Simulation summary

Formula  Symmetry  Case  Method  Result  measured
ZnMg2O3  Immm, No. 71  shear strain of +1.2% between the [010] and [100] directions  LDA  theoretical smallest direct gap 3.893 eV  -
GaHg2AgS4  I-42m, No. 121  -  r²SCAN0+SOC  theoretical smallest direct gap 2.118 eV  -
Pb3ZrSr4O12  P-1, No. 2  under biaxial strain of +1.6% in the (010) plane  HSE06  theoretical smallest direct gap 2.139 eV  -
Ga5AlAs6  P3m1  -  DD-r²SCANH  theoretical smallest direct gap 1.514 eV  -
ZnCdTl2F6  P4/mmm, No. 123  pressurized to 4 GPa  B3PW91  theoretical smallest direct gap 5.542 eV  -
ZnCsAs  P-6m2, No. 187  -  r²SCANh  theoretical smallest direct gap 1.300 eV  -
open-framework Si (Si24)  Cmcm  +3.38% shear strain between [010] and [001]  HSE06  theoretical smallest direct gap 1.091 eV; energy relative to the unstrained cell 2.966 meV/atom; shear stress 1.300 GPa  unstrained Si (Cmcm): smallest direct gap 1.39 eV (powder, optical absorption edge)
bismuth sulfochloride (BiSCl)  P3m1, No. 156  -  rVV10  theoretical smallest direct gap 1.486 eV  BiSCl (Pnma): band gap 1.9 eV (powder)
tetragonal PbTiO3  P4mm  +1.5% uniaxial strain along [110]  HSE06  theoretical smallest direct gap 3.545 eV  -
ZnPb2MgTe4  R3m, No. 160  lattice fixed to that of MgHg2ZnTe4  TASK  theoretical smallest direct gap 1.692 eV  -
SrHOI  P63mc  -3% biaxial strain in the (0001) plane  TASK  theoretical smallest direct gap 6.006 eV  -
InSeF  P63mc, No. 186  -  DD-r²SCANH  theoretical smallest direct gap 1.292 eV  -
PdKRbBr4  Pmmm, No. 47  -  GGA-PBEsol  theoretical smallest direct gap 1.255 eV  -
AgYCs2Br6  Fm-3m, No. 225  -  HSE06  theoretical smallest direct gap 4.932 eV  -
GaAl2BN4  I-42m  at 9 GPa  mBJ  theoretical smallest direct gap 4.573 eV  -
Pb8S3Se4Te  R3m, No. 160  -  PBE0  theoretical smallest direct gap 1.389 eV  -